Computed values

| Compound | Symmetry | System | experimental value | Method | Result |
|---|---|---|---|---|---|
| PtSSe | - | free-standing 2D crystal | - | PET-OMAD-S (machine-learned potential) | ΔEf -0.4 eV/atom |
| rhombohedral LaAgO2 | R-3m, rhombohedral | at 2.5 gigapascals | - | GGA-PBEsol | volume strain εV -2.309 % |
| trigonal WSSe | P-3m1, trigonal | (0001) plane strained biaxially by -2.4% | - | GFN1-xTB (tight binding) | ΔE vs. the undeformed cell 14.92 meV/atom; half-trace of the in-plane stress tensor (compression negative) -5.780 GPa |
| antiperovskite Sr3SnO | Pm-3m, cubic | - | - | r²SCAN | polycrystalline longitudinal sound velocity 4.597 km/s; polycrystalline transverse sound velocity 2.874 km/s; Debye temperature derived from elastic moduli 312.8 K |
| orthorhombic CoNi3Si8 | Cmmm, orthorhombic | uniaxial strain ε = -2% along [001] | - | GGA-PBE | longest Si–neighbour distance in the first coordination sphere 2.732 Å; average transverse strain 0.611 % |
| monoclinic CuInI3Br | Cm, monoclinic | - | - | PBE+D3(BJ) | ΔEf -0.7 eV/atom |
| tetragonal CuSnO2 | P4mm, tetragonal | - | - | rev-vdW-DF2 | bulk modulus B 36 GPa |
| orthorhombic Na2Li2CrO4 | Cmcm, orthorhombic | - | - | PBE+U | lattice constant a 8.138 Å; cell length b 8.297 Å; lattice constant c 6.342 Å |
| NaLiTaNbO6 | R3 | +3% biaxial strain in the (11-20) plane, other dimensions held | - | GGA-PBE | mean NN distance 1.966 Å; shortest Li nearest-neighbour distance 2.081 Å; longest Li–neighbour distance in the first coordination sphere 2.653 Å |
| monoclinic ZrNb2WN4 | Cm, monoclinic | - | - | GGA-PBE | electronic density of states near the Fermi level (within about 0.2 eV) 0.280 states/eV per atom |
| rhombohedral SrCaSTe | R3m, rhombohedral | - | - | GGA-PBE | hole effective mass mh* harmonically averaged over directions 0.422 m_e |
| WMoSe4 | - | free-standing 2D crystal | - | GGA-PBEsol | CBM depth below vacuum 3.8 eV |
| monoclinic Cs2LiGaH4F2 | C2/m, monoclinic | +2% uniaxial deformation along [001], cell otherwise fixed | - | LDA | theoretical band gap 2.2 eV |
| orthorhombic B2Al2P3As | Amm2, orthorhombic | - | - | PET-OMat-S (machine-learned potential) | lowest zone-center optical phonon frequency (negative if imaginary) 100.7 cm-1 |
| EuVO2S | P4/mmm | - | - | MACE-MPA-0 (machine-learned potential) | lowest zone-center optical phonon frequency (negative if imaginary) -144.4 cm-1 |
| hexagonal close-packed iridium | - | - | Ir (Fm-3m): volume 14.15 Å³/atom (diffraction) | GGA-PBE | volume 15 Å3/atom |